GaAl2P2Sb [P3m1] was studied in HSE03, where its calculated smallest valence-to-conduction band gap at the same k-point equals 0.603 eV.
Within mBJ, monoclinic Ge3Si3N8 [Pm, #6] (+4.5% shear strain between [100] and [010]) is found to have a calculated smallest valence-to-conduction band gap at the same k-point of 4.434 eV.
Föppl-structure LiO was studied in HSE06@PBE, where its calculated smallest valence-to-conduction band gap at the same k-point equals 4.434 eV. Experiment gives it an optical gap of 3.0 eV (powder, 295 K, UV/Vis diffuse reflectance).
Within GW (G₀W₀@LDA), monoclinic HfPtS4 [P2/m, #10] (+2.4% biaxial strain in the (100) plane) (remark: doubtful: the step to a band edge, which was taken from another method's bands, may not hold here) is found to have a calculated smallest valence-to-conduction band gap at the same k-point of 1.548 eV.
monoclinic HfZrSe4 [C2/m, #12] (+0.5% biaxial strain in the (100) plane) was studied in rev-vdW-DF2, where its calculated smallest valence-to-conduction band gap at the same k-point equals 0.357 eV.
Within DFT (PBEsol), Mg2Cd2Se3Te [Pmm2] is found to have a calculated smallest valence-to-conduction band gap at the same k-point of 0.887 eV.
Within HSE06@PBE, Y2MgSe4 [Fd-3m] is found to have a calculated smallest valence-to-conduction band gap at the same k-point of 2.253 eV.
rhombohedral GaP [R-3m, #166] was studied in WC, where its calculated smallest valence-to-conduction band gap at the same k-point equals 1.134 eV. When GaP (zincblende, F-43m) is measured, the smallest direct gap is 2.8 eV (0 K).
AlN (+1.2% biaxial strain in the (0001) plane) was studied in DFT (PBE), where its calculated smallest valence-to-conduction band gap at the same k-point equals 3.937 eV. Measurements on unstrained AlN (wurtzite, P63mc) find a band gap of 6.2 eV (300 K, direct).
Within GW (G₀W₀@PBEsol), half-Heusler ZrCoBi is found to have a calculated smallest valence-to-conduction band gap at the same k-point of 1.805 eV.
Within GW (G₀W₀@PBE), rhombohedral GeSi3 [R3m, #160] (-1.5% biaxial strain in the (0001) plane) is found to have a calculated smallest valence-to-conduction band gap at the same k-point of 1.898 eV.
Within DFT (PBE), monoclinic In2GaAlO6 [Cm, #8] is found to have a calculated smallest valence-to-conduction band gap at the same k-point of 1.420 eV.
Within r2SCAN+D3(BJ), rock-salt NaBr (+0.75% biaxial strain in the (111) plane) is found to have a calculated smallest valence-to-conduction band gap at the same k-point of 5.011 eV. In the lab, unstrained NaBr (Fm-3m) shows a band gap of 7.1 eV.
Within GW (G₀W₀@PBE), trigonal RbAu3O2 [P-3m1, #164] is found to have a calculated smallest valence-to-conduction band gap at the same k-point of 2.965 eV.
A free-standing 2D crystal of W3MoS8 (-2% uniaxial strain in its plane, at right angles to a shortest lattice vector) was studied in HSE06@PBE, where its calculated smallest valence-to-conduction band gap at the same k-point equals 2.399 eV.
tetragonal PbSrTi2O6 [P4/mmm, #123] (on the lattice of BaSrTi2O6) was studied in HSE06 hybrid DFT, where its calculated smallest valence-to-conduction band gap at the same k-point equals 3.224 eV.
rock-salt BaTe [Fm-3m, #225] (-1.5% uniaxial strain along [111]) was studied in B3PW91, where its calculated smallest valence-to-conduction band gap at the same k-point equals 2.983 eV.
Within HSE06 hybrid DFT, CsCaF3 [Pm-3m] (on the lattice of CsPbF3) is found to have a calculated smallest valence-to-conduction band gap at the same k-point of 8.144 eV.
Within PBE0, trigonal Ge2SbScTe5 [P3m1, #156] (+2.4% biaxial strain in the (0001) plane) is found to have a calculated smallest valence-to-conduction band gap at the same k-point of 1.251 eV.
tetragonal InBN2 [P-4m2, #115] (+1.5% uniaxial strain along [110]) was studied in HSE06@PBE, where its calculated smallest valence-to-conduction band gap at the same k-point equals 1.747 eV.
Within HSE06@PBE, tetragonal Pb2AlNbO6 [P4/mmm, #123] (+2% biaxial strain in the (001) plane, other dimensions held) is found to have a calculated smallest valence-to-conduction band gap at the same k-point of 2.499 eV.
Within DFT (PBEsol), monoclinic In4AlP5 [Cm, #8] (on the lattice of In4AlAs5) is found to have a calculated smallest valence-to-conduction band gap at the same k-point of 0.376 eV. As measured, Al0.2In0.8P (P63mc) has a band gap of 1.8 eV (nanostructure, 300 K, broad cathodoluminescence peak assigned to the shell).
Within PBE0+D3(BJ)-ATM, tetragonal Sc2TaVO8 [I-4, #82] (+3% biaxial strain in the (001) plane, other dimensions held) is found to have a calculated smallest valence-to-conduction band gap at the same k-point of 4.809 eV.
Within AM05, chalcopyrite LiInSe2 is found to have a calculated smallest valence-to-conduction band gap at the same k-point of 1.747 eV. Measurements on LiInSe2 (Pna21) find a band gap of 2.85 eV.
monoclinic Ge2STe [Cm, #8] was studied in DFT (PBE), where its calculated smallest valence-to-conduction band gap at the same k-point equals 0.478 eV.
tetragonal CdSnO2 [I4mm, #107] was studied in PBE+D3(BJ), where its calculated smallest valence-to-conduction band gap at the same k-point equals 0.904 eV.
Within GW (G₀W₀@PBE), tetragonal Na3Cl2F [I4/mmm, #139] is found to have a calculated smallest valence-to-conduction band gap at the same k-point of 8.184 eV.
orthorhombic ZnPdO2 [Pmna, #53] (+1% biaxial strain in the (010) plane) was studied in HSE06@PBE, where its calculated smallest valence-to-conduction band gap at the same k-point equals 2.809 eV.
cubic Mg3CdO4 [Pm-3m, #221] (+2% biaxial strain in the (110) plane, other dimensions held) was studied in HSE06 hybrid DFT, where its calculated smallest valence-to-conduction band gap at the same k-point equals 4.325 eV.
Within HSE03, cubic ZnCd3Te4 [P-43m, #215] (-1.2% uniaxial strain along [110]) is found to have a calculated smallest valence-to-conduction band gap at the same k-point of 1.676 eV.
Al4AsPSb2 [Pm] was studied in PBE+D3, where its calculated smallest valence-to-conduction band gap at the same k-point equals 0.793 eV.
Within HSE06@PBE, orthorhombic TaNbO5 [Pmc2_1, #26] (-4.5% uniaxial strain along [100]) is found to have a calculated smallest valence-to-conduction band gap at the same k-point of 3.814 eV.